Simulation summary

We ran r2SCAN+U with spin-orbit coupling on LiNbO3-type gallium ferrite (space group No. 161) and found that its weak moment per magnetic atom is 0.051 μB and its canting angle is 0.59 °.
We ran r²SCAN on lithium antimonate (LiSbO3) (space group No. 161) and found that its formation energy is -1.83 eV per atom.
When BaCaGaSbO6 (space group R3) is calculated with HSE06, the calculated least direct gap is 3.21 eV and the calculated band gap with spin-orbit coupling is 3.19 eV.
We ran r2SCAN+rVV10 on the (201) surface plane of Cs2 I1 N3 (space group No. 127) and found that its surface energy is 0.28 J/m².
When Co18Au20Ge3 (space group P-3) is calculated with r²SCAN (remark: the magnetic order is undecided), the net magnetic moment is 0.79 μB per atom.
We ran OFR2 on Ni1 Pd3 Sb4 (space group No. 10) and found that its calculated band gap is 0.00 eV.
We ran HSE06 on Ba1 Hf1 N2 (space group No. 194) and found that its calculated band gap is 0.57 eV. In experiments on Ba1 Hf1 N2 (P4/nmm), the band gap is 2.17 eV (polycrystal, optical absorption edge).
We ran optB86b-vdW on As1 Te2 (space group No. 164) and found that its volume is 27.9 Å³ per atom.
We ran r²SCAN on AlAsO4 (space group P-421m) and found that its net magnetic moment is 0.00 μB per atom.
We ran r2SCAN+rVV10 on As1 Li1 O6 Te1 (space group No. 163) and found that its bulk modulus is 90 GPa.
We ran r2SCAN+rVV10 on Cd6 K12 Te11 (space group No. 8) and found that its formation energy is -0.97 eV per atom.
We ran r²SCAN on the (11-24) surface plane of lanthanum trialuminide (LaAl3) (space group No. 194) and found that its surface energy is 1.03 J/m².
We ran r²SCAN on Al1 Mg15 Te16 (space group No. 12) and found that its volume is 34.0 Å³ per atom.
When Cu18In9Ga8CmO36 (space group No. 164) is calculated with r²SCAN (remark: the magnetic order is undecided), the largest atomic moment is 6.36 μB, the magnetisation is 0.09 T and the lead of parallel spins over the best other order is 0.0 meV per magnetic atom.
We ran r²SCAN on Ca1 Ga1 O4 Sc1 (space group No. 62) and found that its density is 4.70 g/cm³, its energy above competing phases is 28 meV/atom and its cohesive energy is 5.95 eV/atom.
We ran r²SCAN on Cs2 Sn1 Te3 (space group No. 2) and found that its calculated band gap is 1.41 eV.
When Cd7 Gd1 Sb1 Se8 Te7 Zn8 (space group No. 160) is calculated with r2SCAN+rVV10 (remark: the magnetic order is undecided), the net magnetic moment is 0.22 μB per atom.
When the (010) surface plane of Ga1 Mg1 N4 Sb1 Zn1 (space group No. 7) is calculated with r²SCAN, the ionization potential is 5.07 eV.
We ran r²SCAN on Cu1 N3 W2 (space group No. 187) and found that its volume is 10.8 Å³ per atom.
When BaSr3O4 (space group Pm-3m) is calculated with r2SCAN+rVV10, the net magnetic moment is 0.00 μB per atom.
We ran r²SCAN on B1 Cu15 Sb4 Te20 (space group No. 82) and found that its density is 6.20 g/cm³, its energy above competing phases is 29 meV/atom, its cohesive energy is 3.07 eV/atom and its states at Fermi level is 0.26 per eV per atom.
When CsNaIn2F6 (space group Pc) is calculated with r²SCAN, the shear modulus is 16 GPa and the Young's modulus is 43 GPa.
We ran r²SCAN on the (0001) surface plane of Al1 Cr1 O3 (space group No. 161) (remark: may be polar) and found that its surface energy is 1.86 J/m².
We ran r²SCAN on a neutral N vacancy in CrHf2N4 (space group Pnma) (N-rich) and found that its formation energy is 0.19 eV.